Calculated properties

r2SCAN+U run on chromium antimonate (I4_1md) finished: energy of formation = -2.00 eV per atom
r2SCAN meta-GGA run on iron phosphate (Fddd) finished: energy of formation = -2.08 eV per atom [experiment: FePO4 (phase not stated): formation enthalpy -1297.5 kJ/mol (298 K)]
r2SCAN+rVV10 run on RbLuMg2Se4 (rubidium lutetium magnesium selenide) (R-3m) finished: energy of formation = -1.68 eV per atom
r2SCAN+rVV10 run on FeVO3 (P63/mmc) finished: energy of formation = -2.12 eV per atom
r2SCAN meta-GGA run on GeMn2O6 (P2_1) finished: energy of formation = -1.94 eV per atom
r2SCAN meta-GGA run on F6KrSiTl2 (I4/mmm) finished: energy of formation = -2.55 eV per atom
DFT (PBEsol) run on lithium monosilicide (I4_1/a) finished: energy of formation = -0.22 eV per atom [experiment: formation enthalpy -37 kJ/mol (at 298 K, from hydrogen sorption equilibria)]
r2SCAN+U run on BrF5Fe2 (Amm2) finished: energy of formation = -2.27 eV per atom
r2SCAN meta-GGA run on Ba2HInO3 (Immm) finished: energy of formation = -2.10 eV per atom
r2SCAN+D4 run on Br6GaGe2I (P-1) finished: energy of formation = -0.67 eV per atom
r2SCAN meta-GGA run on Gd2Cu10P7 (P-3m1) finished: energy of formation = -0.48 eV per atom
r2SCAN+rVV10 run on W2O3Cl4 (C2/m) finished: energy of formation = -1.66 eV per atom